Within PBEsol, Sc$_3$Ru$_2$Pt (P4/mmm, no. 123) is found to have a bulk modulus K of 158 GPa.
Experiment gives SnCu (P63/mmc) a volume of 19.33 Å³/atom (diffraction). Within LDA, NiAs-type SnCu (P6$_3$/mmc, no. 194) is found to have an atomic volume of 17.6 Å³/atom.
RbPCl6 (C2/m) was studied in r2SCAN, where its lowest zone-center optical phonon frequency (negative if imaginary) equals 33.12 cm-1.
Within PBEsol, Nb3IrNi2 (P4/mmm) (remark: without LO-TO splitting) is found to have a highest optical phonon frequency at Γ of 233 cm-1.
Ti$_2$Pt$_2$AlSb (I-42d, no. 122) was studied in r2SCAN+rVV10, where its calculated E$_g$^dir equals 0.956 eV.
Within r2SCAN, GaAl$_3$N$_4$ (R3m, no. 160) (+1% biaxial strain in the (0001) plane) is found to have a lattice parameter along the a axis of 3.144 Å, a length of lattice vector c of 30.40 Å, a crystallographic density D$_x$ of 3.958 g cm⁻³, an average nearest-neighbour interatomic distance of 1.899 Å, a shortest bond length from Ga to its first coordination sphere of 1.939 Å and a longest Ga bond length in the first coordination shell of 1.963 Å.
BaSr2AlO (P4/mmm) (on the lattice of BaSr2InO) was studied in revTPSS, where its N(E) within ~0.2 eV of E$_F$ equals 0.861 states/eV per atom.
GaAlB2N4 (Pm) was studied in r2SCAN, where its reciprocal of the direction-averaged inverse hole effective mass equals 0.745 m₀, its G$_{Hill}$ equals 181.4 GPa, its polycrystalline Young's modulus (Hill) equals 444.8 GPa, its VRH Poisson's ratio equals 0.226 and its estimated Vickers hardness (empirical correlation) equals 27.40 GPa.
Within r2SCAN, CuGa$_3$P$_2$Te$_2$ (P-4m2, no. 115) is found to have an atomic volume of 23.6 Å³/atom.
In experiments on LaScO3 (Pnma), the band gap is 6.0 eV (onset of optical conductivity). LaScO$_3$ (P6$_3$/mmc, no. 194) was studied in AM05, where its calculated E$_{gap}$ equals 3.26 eV.
Within r2SCAN, Si$_7$C (Amm2, no. 38) (+2.25% shear strain between [100] and [001]) is found to have a N(E) within ~0.2 eV of E$_F$ of 0.063 states/eV per atom, an E$_{strain}$ of 2.369 meV atom⁻¹ and a shear stress of 1.916 GPa.
La$_5$Nb$_2$O$_{12}$ (C2/m, no. 12) was studied in HSE06 (remark: doubtful: a missing or small moment may come from starting with too little spin, or none), where its N(E) within ~0.4 eV of E$_F$ equals 0.084 states/eV per atom.
GeSSe (I212121) was studied in r2SCAN (remark: doubtful), where its reciprocal of the direction-averaged inverse hole effective mass equals 1.313 m₀.
Within PBEsol, CsYSe$_2$ (P-3m1, no. 164) is found to have an atomic volume of 31.6 Å³/atom.
Within B3LYP, AlGa$_3$S$_6$ (P1, no. 1) is found to have a lowest zone-center optical phonon frequency (negative if imaginary) of 79.98 cm-1.
Measurements on Ti3Cu (P4/mmm) find a = 4.127, c = 3.588 Å (tetragonal). Within r2SCAN, Ti$_3$Cu (P4/mmm, no. 123) is found to have a crystallographic density D$_x$ of 5.465 g cm⁻³, an average nearest-neighbour interatomic distance of 2.737 Å, a lattice parameter along the a axis of 2.891 Å, a length of lattice vector c of 7.530 Å and a Ti-site bond length averaged over the 12 nearest neighbours of 2.837 Å.